DFT results

Formula & Space group & System & Functional & Calculated energy gap [eV] & experiment \\
\hline
Ge$_{6}$S$_{3}$Se$_{2}$Te & P2/m & - & PBEsol & 0.00 & - \\
ZrSiO$_{4}$ & F$\bar{4}$3m & 1.5 GPa & B3LYP & 6.68 & ZrSiO4 (amorphous) at ambient pressure: band gap = 6.0 eV \\
Hg$_{2}$AsI & P3m1 & - & WC & 0.00 & - \\
HfMo$_{2}$N$_{3}$ & P6$_{3}$/mmc & +3% equibiaxial strain in (11$\bar{2}$0), other strain components zero & PBEsol & 0.00 & - \\
chalcopyrite MgSiAs$_{2}$ & I$\bar{4}$2d & - & HSE06@PBE & 1.75 & band gap = 1.83 eV \\
YNbO4 & P21 & - & r2SCAN & 3.29 & YNbO4 (C2/c): optical gap = 4.3 eV (luminescence excitation spectrum) \\
NiCu4 & C2/m & +0.5% biaxial strain in the (100) plane & LDA & 0.00 & unstrained Cu0.8Ni0.2 (alloy): band gap = 0 eV (metallic, no gap) \\
GeSnO$_{2}$ & P4mm & - & PBE0@PBE & 2.03 & - \\
KCrBr3 & Pm-3m & - & r2SCAN & 0.00 & - \\
LiInO$_{2}$ & R$\bar{3}$m & +1.5% [0001] uniaxial strain & HSE06@PBE & 3.85 & unstrained LiInO2 (tetragonal, I41/amd): band gap = 4.0 eV (powder, UV-vis diffuse reflectance) \\
In$_{2}$AsSb & R$\bar{3}$m & ε$_{biax}$ = -1% in the (10$\bar{1}$0) plane & PBE & 0.00 & InAs0.50Sb0.50 (alloy, zinc blende, F-43m): band gap = 0.11 eV (film, 5 K, magneto-infrared transmission) \\
FeSi-type RuSi & - & 6 GPa & r2SCAN & 0.30 & RuSi (P213) at ambient pressure: band gap = 0.31 eV (activated resistivity) \\
BaSrZr$_{2}$O$_{6}$ & Cmcm & ε$_{biax}$ = +1.6% in the (001) plane & HSE06@PBE & 5.22 & - \\
Sb$_{2}$SSeI$_{2}$ & Pmn2$_{1}$ & - & HSE06@PBE & 2.09 & - \\
InBNSb & P3m1 & - & SCAN & 0.00 & - \\
hexagonal H$_{2}$CdO$_{2}$ & - & ε$_{biax}$ = -1.6% in the (0001) plane & HSE06@PBE & 3.30 & H2CdO2 (P-3m1): band gap = 4.45 eV (nanostructure, 40 nm, optical absorption) \\